First-principles data

## orthorhombic BaAuTeF in Cmme
r2SCAN+rVV10 results
theoretical bandgap: 1.89 eV

## rhombohedral As3NS3 in R3m
r2SCAN+D4 results
net magnetization: 0.00 μ_B/atom

## orthorhombic LiGaSe2 in Pna21, ion: Li, by: vacancy
the learned potential PET-MAD (on structures that it relaxed and DFT didn't) results
activation energy for Li vacancy hopping (machine-learned force field): 0.33 eV
Em(V_Li) for 3D percolation (MLIP): 0.54 eV

## monoclinic SrZrGeO5 in C2/c
r2SCAN+rVV10 results
volume per atom: 14.0 A^3/atom

## rhombohedral K3SbSe4 in R3c
PBE results
ΔHf: -0.87 eV per atom

## KFe2S3 in Cmcm
r2SCAN results
volume per atom: 23.0 A^3/atom
experimental value: volume 22.51 Å³/atom (diffraction)

## NaGdPb in P63/mmc
PBE results
maximum local magnetic moment: 7.12 μ_B
magnetization: 0.00 T
absolute spin polarisation at the Fermi level: 0.0 %
E(lowest non-FM order) − E(FM): -3 meV per magnetic atom

## monoclinic Li2FeVO4 in Cm
r2SCAN results
maximum local magnetic moment: 3.70 μ_B
E(lowest non-FM order) − E(FM): -146 meV per magnetic atom

## tetragonal KTlCl4 in I41/a
PBE results
net magnetization: 0.00 μ_B/atom

## monoclinic Zn(OH)2·H2O in P21
r2SCAN+rVV10 results
ΔHf: -1.19 eV per atom

## rhombohedral Y2O3 in R-3
r2SCAN results
net magnetization: 0.00 μ_B/atom

## RbK2Ag3P2 in R-3m
HSEsol results
theoretical bandgap: 1.71 eV

## ScIr2Sn2 in P-3m1
r2SCAN results
bulk elastic modulus: 151 GPa

## Cs2Cd(CO3)2 in R-3m
HSE06 results
ΔHf: -1.58 eV per atom

## tetragonal LaCoGeH in P4/nmm
r2SCAN results
bulk elastic modulus: 92 GPa

## orthorhombic KAu in Pnma
PBE results
density: 5.78 g/cc
energy above the convex hull of competing phases: -27 meV per atom
cohesive energy Ec: 2.28 eV per atom

## Ni2AlSi in Pmc21
PBE results
density: 5.66 g/cc
energy above the convex hull of competing phases: 104 meV per atom
cohesive energy Ec: 4.85 eV per atom
density of states at the Fermi level: 0.24 per eV per atom

## tetragonal MgIn2Te4 in I-4
rev-vdW-DF2 results
net magnetization: 0.00 μ_B/atom

## hexagonal Tl2ThF6 in P-62m
PBEsol, harmonic results
PBEsol frequency of the lowest zone-center optical mode (imaginary given as negative): 18 1/cm
highest Γ-point phonon frequency without LO-TO splitting (PBEsol): 438 1/cm
PBEsol-calculated frequency of the lowest-lying cell-doubling phonon (negative for an unstable mode): 19 1/cm
most negative phonon frequency (PBEsol, 0 if no imaginary modes): 0 1/cm
maximum lattice vibrational frequency at the PBEsol level: 448 1/cm
average phonon wavenumber in GGA-PBEsol: 179 1/cm

## orthorhombic IrBe2 in Cmcm, compare: elements
RPBE results
RPBE equilibrium volume: 10.35 A^3/atom
ΔEf (RPBE): -0.578 eV per atom

## tetragonal K3W4O12 in P4/mmm
PBEsol results
volume per atom: 12.4 A^3/atom

## BaCo2(PO4)2 in P21/c
r2SCAN+U results
volume per atom: 14.4 A^3/atom
experimental value: volume 14.32 Å³/atom (293 K, diffraction)

## orthorhombic SrLa4PtSi4 in Cmcm
r2SCAN results
net magnetization: 0.00 μ_B/atom

## CsAuO2 in Cmcm
HSE06 results
theoretical smallest direct gap: 3.64 eV